With GGA-PBEsol, we obtain for MnP-type NiSi (at 5 GPa) a length of lattice vector a of 5.067 Å, a b lattice parameter of 3.341 Å, a cell length c of 5.434 Å, a density of 6.267 g cm⁻³, an average distance from each atom to its closest neighbor of 2.250 Å and a minimum first-shell distance around Si of 2.250 Å. In the lab, NiSi (Pnma) shows a = 5.15, b = 3.35, c = 5.6 Å (powder, X-ray diffraction, on the paper's own axes). In the lab, NiSi (Pnma) at ambient pressure shows a density of 5.99 g/cm³.

With SCAN, we obtain for Li2ZrF6 [P-31m] (+1% biaxial strain in the (0001) plane, other dimensions held) a strain energy Es of -0.011 meV/atom and a half-trace of the in-plane stress tensor (compression negative) of 1.278 GPa.

With GGA-PBE, we obtain for FeMn2Sn [Fm-3m, cubic] a volume per atom of 14.5 A^3/atom.

With HSE06@PBE, we obtain for Pt2TlS3 [P-3m1, trigonal] (+0.75% (0001) biaxial strain) a calculated band-gap energy of 1.64 eV.

With GGA-PBEsol, we obtain for a 2D form of ordered WS1.5Se0.5 a calculated band-gap energy of 1.87 eV.

Calculations on TlAlPAs [P3m1, trigonal] with GGA-PBEsol yield a density of 5.637 g cm⁻³, an average distance from each atom to its closest neighbor of 2.450 Å, a length of lattice vector a of 4.119 Å, a cell length c of 6.760 Å and an average of the 4 shortest interatomic distances from the Tl site of 2.591 Å.

With PET-OMat-S (machine-learned potential), we obtain for WPCl [P-6m2, hexagonal] (remark: doubtful: it includes the strain energy of another functional's geometry) a ΔHf of 0.02 eV/atom.

With PET-OMat-S (machine-learned potential), we obtain for YReRh2Si2 [Cmmm, orthorhombic] a ΔHf of -0.73 eV/atom.